First-principles data

At the vdW-DF-C09 level, lanthanum(II) bromide (R3m) shows a theoretical bandgap energy of 0.00 eV.

According to DFT (r2SCAN), a sheet of TiSn2TaS8 has a work function Φ of 5.82 eV.

At the DFT (r2SCAN) level, Cs3KCl4 (Cmmm) shows a unit-cell edge length a of 9.707 Å, a b-axis length of 13.68 Å and a unit-cell edge length c of 4.828 Å.

According to DFT (r2SCAN), CsRbPdS2 (Imm2) has a direction-averaged hole mass m_h (harmonic mean) of 1.298 m0.

At the DFT-PBEsol level, a (110)-oriented Y2AuP2O surface (C2/m) (3.8 Å film) shows an electron affinity (EA) of 4.33 eV.

At the BLYP level, substitutional hafnium on the niobium site in Nb3In (Pm-3n) (1 in 24) (remark: doubtful: it includes the strain energy of another functional's geometry) shows a substitution energy E_sub of -0.19 eV.

At the r2SCAN+rVV10 level, substitutional silver on the nickel site (next to 10 Cu and 2 Ni) in Ni5Cu7 (C2/m) (1 in 15) shows an electronic density of states near the Fermi level (within about 0.4 eV) of 1.012 states/eV per atom.

According to hybrid DFT (HSE06), Bi substituting for Sn in MgGa2SnN4 (I-42m) (1 in 4) (remark: doubtful: it includes the strain energy of another functional's geometry) has a substitution energy E_sub of 3.15 eV.

At the optB88-vdW level, a (0001)-oriented IrRh3Cu3 surface (P6_3/m) (6.5 Å film) shows an electronic density of states near the Fermi level (within about 0.2 eV) of 1.227 states/eV per atom.

At the PET-OMAD-S (machine-learned potential) level, a (101)-oriented Ru4CuAl5 surface (P4/mmm) (11.8 Å film) shows a specific surface energy of 2.55 J m-2.

According to DFT (r2SCAN), V4SeS3 (Pm) has a formation energy per atom of -0.93 eV per atom.

At the r2SCAN+D3(BJ) level, Zr3S2Te4 (R3) shows a crystal density of 5.468 g/cc, an average distance from each atom to its closest neighbor of 2.704 Å, a unit-cell edge length a of 6.724 Å, a unit-cell edge length c of 19.73 Å and an average distance d_avg from Te to the 3 nearest atoms of 2.910 Å.

According to hybrid DFT (HSE06), BaIr (P6_3/mmc) (remark: doubtful: it includes the strain energy of another functional's geometry) has a formation energy per atom of -0.23 eV per atom.

At the hybrid DFT (HSE06) level, GaAl2BAs4 (Pmm2) shows a theoretical width of the largest electronic gap close to E_F of 1.383 eV and a theoretical energy gap between occupied and unoccupied states of 1.383 eV.

At the DFT-PBEsol level, a neutral iron vacancy defect in MnRuFeAl (R3m) (32-atom cell) (remark: doubtful: the average over energy may be far from the value at the Fermi level itself, and can even change the other way) shows an electronic density of states near the Fermi level (within about 0.4 eV) of 0.769 states/eV per atom.

According to DFT-PBEsol, a neutral palladium-on-germanium antisite in SrPdMnGe2 (I-4m2) (25-atom cell, from the pure elements) has a formation enthalpy of 0.82 eV.

According to SevenNet-l3i5 (machine-learned potential), a (010)-oriented RhSbO4 surface (P2_1/c) (6.9 Å film) has a specific surface energy of 1.10 J m-2.

At the hybrid DFT (HSE06) level, neutral interstitial copper in tetragonal CsAgCl2 (32-atom cell) shows a theoretical width of the largest electronic gap close to E_F of 2.885 eV and a maximum site-projected spin moment of 0.021 Bohr magnetons. Measurements on undoped CsAgCl2 (Cmcm) find a band gap of 4.17 eV (powder, UV-vis absorption).

At the DFT-PBEsol level, a (100)-oriented Ti2Pt2Pd surface (P4/mbm) (7.3 Å film) shows a specific surface energy of 2.36 J m-2.

At the HSE06+D3(BJ) level, copper(II) metasilicate (Pmma) (remark: not the ground state; doubtful) shows a theoretical width of the largest electronic gap close to E_F of 3.814 eV. In experiments on CuSiO3 (dehydrated dioptase, R-3), the band gap is 3.52 eV (powder, 300 K, UV-VIS reflectance).

At the HSE06+D3(BJ) level, a neutral tellurium-on-platinum antisite (site 4 of 4) in Pt2Se3Te (P3m1) (36-atom cell) (remark: doubtful: the average over energy may be far from the value at the Fermi level itself, and can even change the other way) shows an electronic density of states near the Fermi level (within about 0.4 eV) of 0.219 states/eV per atom.

At the PET-OMat-S (machine-learned potential) level, Ta3V3Co10 (Imm2) shows a v_t (polycrystal) of 2.656 km/s and a Debye temperature derived from elastic moduli of 385.0 K.

At the hybrid DFT (HSE06) level, a (110) film of Pd2Au8Ag (about 8 Å thick (on the ordered crystal's own axes), with Ni for the outermost Au) shows an electronic density of states near the Fermi level (within about 0.2 eV) of 0.237 states/eV per atom, a spin polarisation of the electronic states near the Fermi level of -0.28 % and a maximum site-projected spin moment of 1.011 Bohr magnetons.

According to DFT-PBEsol, substitutional gallium on the nickel site (next to 2 Ag, 4 Cu, 4 Ni and 2 Sn) in Ni8AgCu4Sn3 (Pmmm) (1 in 16) has an electronic density of states near the Fermi level (within about 0.4 eV) of 0.495 states/eV per atom.

At the hybrid DFT (HSE06) level, Zr2MoRh (Fm-3m) shows a theoretical bandgap energy of 0.00 eV.

At the DFT (r2SCAN) level, substitutional platinum on the zinc site in Ba2ZnO3 (C2/c) (1 in 4) shows a substitution energy E_sub of 3.42 eV.

According to DFT (r2SCAN), a (100)-oriented BeZnGe2As4 surface (I-4) (8.3 Å film) has an ionization energy of 5.15 eV.

According to hybrid DFT (HSE06), neutral interstitial lithium in alpha-osmium tetraphosphide (30-atom cell, P-rich) (remark: doubtful: it includes the strain energy of another functional's geometry) has a formation enthalpy of 1.43 eV.

At the PET-OMat-S+D3(BJ) (machine-learned potential) level, AlGaSe2 (Cm) shows a formation energy per atom of -0.62 eV per atom.

According to DFT (r2SCAN), substitutional copper on the platinum site in Rh7Pt (Fm-3m) (1 in 4) has a substitution energy E_sub of 0.51 eV.

According to DFT-PBEsol, a neutral tantalum-on-iron antisite in Mg2FeTaO6 (R3) (40-atom cell, from the pure elements) (remark: not the ground state) has a formation enthalpy of -4.23 eV.

At the DFT (r2SCAN) level, a (010)-oriented Ta5Mo3 surface (C2/m) (6.4 Å film) shows an electronic density of states near the Fermi level (within about 0.2 eV) of 1.058 states/eV per atom.